Calculated properties

Calculations on trigonal HgMgS2 (mercury magnesium sulfide) [No. 156] with PBE (remark: without LO-TO splitting) yield a highest zone-center phonon frequency of 311 cm⁻¹. With GFN1-xTB (tight binding), we obtain for orthorhombic AlB3N2P2 [No. 44] (remark: doubtful: it relaxed to a cell whose proportions differ from the given one's by over 8%; without LO-TO splitting) a highest zone-center phonon frequency of 1205 cm⁻¹. With PBEsol, we obtain for hexagonal LiNa2CuSe2 (lithium sodium copper selenide) [No. 187] (remark: without LO-TO splitting) a highest zone-center phonon frequency of 460 cm⁻¹. With PBE, we obtain for Al2AsSb [R3m] (+1.5% biaxial strain in the (0001) plane) (remark: without LO-TO splitting) a highest zone-center phonon frequency of 341 cm⁻¹. Calculations on Pb2HfSnO6 [I4mm] (on the lattice of Pb2HfTiO6) with PBEsol (remark: without LO-TO splitting) yield a highest zone-center phonon frequency of 875 cm⁻¹. Calculations on tetragonal BaCaZr2O6 (barium calcium zirconium oxide) [No. 121] with rigid-ion Morse (force field) (remark: without LO-TO splitting) yield a highest zone-center phonon frequency of 931 cm⁻¹. Calculations on rhombohedral PbMgSeTe [No. 160] with LDA (remark: without LO-TO splitting) yield a highest zone-center phonon frequency of 299 cm⁻¹. With LDA, we obtain for trigonal Te [P3121] (remark: without LO-TO splitting) a highest zone-center phonon frequency of 125 cm⁻¹. In the lab, it shows a highest zone-centre phonon of 140 cm⁻¹ (trigonal, 300 K, Raman scattering). Calculations on tetragonal Pr2CuS4 (praseodymium copper sulfide) [No. 139] with SevenNet-0 (machine-learned potential) (remark: without LO-TO splitting) yield a highest zone-center phonon frequency of 423 cm⁻¹. Calculations on WZ indium arsenide with PBE+D3(BJ) (remark: without LO-TO splitting) yield a highest zone-center phonon frequency of 211 cm⁻¹. In experiments on InAs (P63mc), the highest zone-centre phonon is 217.2 cm⁻¹ (nanostructure, 78 K, Raman scattering). Calculations on hcp copper [No. 194] with PET-MAD-S 1.6 (machine-learned potential) (remark: without LO-TO splitting) yield a highest zone-center phonon frequency of 256 cm⁻¹. With PET-OMat-S (machine-learned potential), we obtain for tetragonal Gd2Co2AlAs (gadolinium cobalt aluminum arsenide) [No. 99] (remark: without LO-TO splitting) a highest zone-center phonon frequency of 326 cm⁻¹.